Formula	Space group	System	Method	Result	measured
MgSnO3	C2/m	-	PBEsol	heat of formation -2.13 eV atom⁻¹	-
trigonal ScSe	P-3m1, No. 164	-	PBE+D3(BJ)	a 3.759 Å; c-axis length 21.29 Å; mass density 4.740 g/cm^3; mean nearest-neighbour (NN) spacing 2.654 Å; min. Se–1NN distance 2.588 Å; longest Se–X distance (X = first-shell neighbor) 2.796 Å	-
orthorhombic Sn4PbSi3	Pmm2, No. 25	-	PBE	cell volume per atom 30.4 Å³/atom	-
B1 SrSe	-	+3% equibiaxial strain in (001), other strain components zero	WC	orientationally averaged effective hole mass (harmonic average) 0.417 m_e	-
orthorhombic Pb2ZrTiO6	Pmm2, No. 25	[100]–[001] shear strain: +1.12%	PBE	mean nearest-neighbour (NN) spacing 2.036 Å; min. O–1NN distance 1.757 Å; longest O–X distance (X = first-shell neighbor) 2.132 Å	-
rhombohedral KBiO2	R-3m, No. 166	-	SevenNet-l3i5 (machine-learned potential)	cell volume per atom 18.0 Å³/atom	KBiO2 (C2/c): volume 18.92 Å³/atom (diffraction)
orthorhombic Al3PAs2	Imm2, No. 44	-	PET-OMAD-S (machine-learned potential)	lowest zone-center optical phonon frequency (negative if imaginary) 86.84 cm^-1	-
rock-salt LaTe	Fm-3m, No. 225	ε_biax = -1.5% in the (110) plane	r2SCAN+rVV10	electronic DOS in a window of about ±0.2 eV centered on the Fermi energy 0.657 states/eV per atom; mean Fermi speed 6.737 10⁵ m/s	-